Simulation summary

* L12 HfAl3 (111) surface (Pm-3m, no. 221), slab thickness = 11.7 Å: DFT-PBEsol work function 4.5 eV
* Ni2AsBi (11-20) surface (P-6m2, no. 187), slab thickness = 5.7 Å: DFT-PBEsol mean distance to the nearest neighbour 2.422 Å, distance between the film's outermost nuclei 4.275 Å, shortest distance between two atoms 2.337 Å
* rock-salt InN (110) surface, slab thickness = 11.5 Å: DFT-PBEsol surface energy 1.7 J/m²
* In3P2Sb (P3m1, no. 156), neutral P_In defect (next to 4 P), supercell size: 24 atoms, reference: pure elements: MACE-MPA-0 (machine-learned potential) formation energy 1.7 eV
* ordered NbBr3.5Cl0.5 (Cm, no. 8): vdW-DF-cx volume 27 Å³ per atom
* SnZnSe2 (R3m, no. 160), Br_Se defect (next to 3 Sn), 1-in-14 replacement: PBE+D3(BJ) (remark: doubtful: the moment doesn't fit the electron count, so bands are partly filled on this k-mesh) net spin moment of the cell 0.556 μB, largest spin moment on one atom 0.036 μB
* Zr2Si (101) surface (I4/mcm, no. 140), slab thickness = 10.3 Å: DFT-PBE work function 2.9 eV
* MgSc2N2F2 (F-43m, no. 216): DFT-PBE lattice constant a 9.106 Å, density 3.171 g/cm³, mean distance to the nearest neighbour 2.060 Å, mean distance from Mg to its 4 nearest neighbours 2.095 Å
* V4Co3Ni5Sn4 (P-43m, no. 215): DFT-PBE density 8.739 g/cm³, mean distance to the nearest neighbour 2.578 Å, lattice constant a 6.021 Å, mean distance from Co to its 8 nearest neighbours 2.602 Å, mean distance from Ni to its 8 nearest neighbours 2.611 Å
* alpha-Ta: DFT-PBEsol density of states within about 0.4 eV of the Fermi level 1.278 states/eV per atom
* 2-MnP4 (010) surface, slab thickness = 21.7 Å: DFT-PBE (remark: doubtful) work function 5.1 eV
* WC-type NbN: DFT-PBE volume 11 Å³ per atom [experimental value: volume = 10.44 Å³/atom (diffraction)]
* Cu2ScGaO4 (P-3m1, no. 164), Ti_Ga defect, 1-in-4 replacement: hybrid DFT (HSE06) (remark: doubtful: the step to a band edge, which was taken from another method's bands, may not hold here) calculated widest gap near the Fermi level 1.323 eV, calculated gap between filled and empty levels 1.323 eV
* hcp Mn (P6_3/mmc, no. 194): DFT-PBE lattice constant a 2.482 Å, lattice constant c 4.019 Å, density 8.508 g/cm³, mean distance to the nearest neighbour 2.468 Å, shortest distance between two atoms 2.468 Å [experimental value: Mn (α, I-43m): density = 7.43 g/cm³ (298 K)]
* ordered V3Ge0.5Si0.5 (Pm-3, no. 200): DFT-PBE (remark: doubtful) density of states within about 0.4 eV of the Fermi level 1.137 states/eV per atom
* cubic BN (110) surface, slab thickness = 5.1 Å: DFT-PBEsol mean distance to the nearest neighbour 1.482 Å, distance between the film's outermost nuclei 3.804 Å, shortest distance between two atoms 1.455 Å